crystal & space group & system & theory & remark & result & observed \\
\hline
Ga2Mn2S5 & P63/mmc & keeping the Co2Ga2S5 lattice & rev-vdW-DF2 & - & electronic DOS in a window of about ±0.4 eV centered on the Fermi energy 0.486 states/eV per atom; DOS spin polarization near E_F -1.42 %; maximum spin magnetic moment on a single atom 3.441 μB & - \\
SnZn2GeO6 & R3 & - & SevenNet-l3i5 (machine-learned potential) & without LO-TO splitting & ω_max(Γ) 657 cm⁻¹ & - \\
InCuAg4 & F-43m & - & r2SCAN & - & mean atomic volume 18.8 A^3/atom & - \\
Al2CuTi2 & R3m & -2% strain applied along the [0001] axis & r2SCAN & - & electronic DOS in a window of about ±0.2 eV centered on the Fermi energy 0.634 states/eV per atom; E_strain 4.724 meV atom⁻¹; uniaxial stress (tension positive) -4.819 GPa & - \\
CrMn2GeS6 & R3 & +1.5% strain applied along the [0001] axis & HSE06 & - & electronic DOS in a window of about ±0.2 eV centered on the Fermi energy 0.154 states/eV per atom; DOS spin polarization near E_F 45.34 %; maximum spin magnetic moment on a single atom 3.826 μB & - \\
VMnCoNi & Pmmm & - & MACE-MPA-0 (machine-learned potential) & - & enthalpy of formation -0.19 eV per atom & - \\
AlIn7Sb8 & Amm2 & -2% strain applied along the [010] axis & HSE06 & - & lattice parameter a 9.200 angstrom; lattice constant b 9.010 angstrom; unit-cell parameter c 13.10 angstrom; crystal density 5.521 g/cm³; ⟨d_NN⟩ 2.769 angstrom; shortest In–neighbor distance in the first coordination shell 2.802 angstrom & - \\
Fe3N & P6322 & spins up-down-up-down & PBEsol+SOC & - & magnetic moment per atom 0.00 Bohr magnetons per atom & Fe3N (P6322): saturation moment per atom = 1.5 μB (spontaneous magnetisation) \\
Sc3AuIn2 & P4/mmm & - & PBEsol & - & electronic DOS in a window of about ±0.2 eV centered on the Fermi energy 0.918 states/eV per atom & - \\
Zn2Rh4TiGe & P4/mmm & (001) in-plane biaxial strain of +2%, no out-of-plane cell relaxation & PBEsol & - & electronic DOS in a window of about ±0.2 eV centered on the Fermi energy 0.342 states/eV per atom; E_strain 14.99 meV atom⁻¹; average in-plane stress (tensile positive) 8.371 GPa & - \\
PtBaN & P42/mmc & - & LDA & - & elastic modulus C33 141.7 GPa; elastic modulus C44 37.55 GPa; Poisson's ratio (Hill) 0.312; longitudinal sound velocity v_l (polycrystalline) 4.362 km/s; polycrystalline shear wave velocity 2.280 km/s; elastic-constant Debye temperature T_D 279.6 K & - \\
TaW8 & I4/mmm & - & LDA & - & computed band-gap energy 0.00 eV & - \\
CsSe3 & P-1 & +0.8% uniaxial strain along [001] & r2SCAN & - & lattice parameter a 4.828 angstrom; lattice constant b 9.965 angstrom; unit-cell parameter c 12.22 angstrom; crystal density 4.208 g/cm³; ⟨d_NN⟩ 2.685 angstrom; shortest Se–neighbor distance in the first coordination shell 2.326 angstrom & - \\
Ga2CuIr2FeTi2 & P-4m2 & -0.5% (001) biaxial strain & PBEsol & - & mean atomic volume 13.5 A^3/atom & - \\
LaSc3Co4Ge2Si2 & I4mm & -1% biaxial strain in the (001) plane & LDA & - & electronic DOS in a window of about ±0.4 eV centered on the Fermi energy 0.747 states/eV per atom & - \\
C12H10Cl2ZnN2O4 & P-1 & - & r2SCAN & - & average ε_∞ 2.988; n_∞ (orientational average) 1.728 & - \\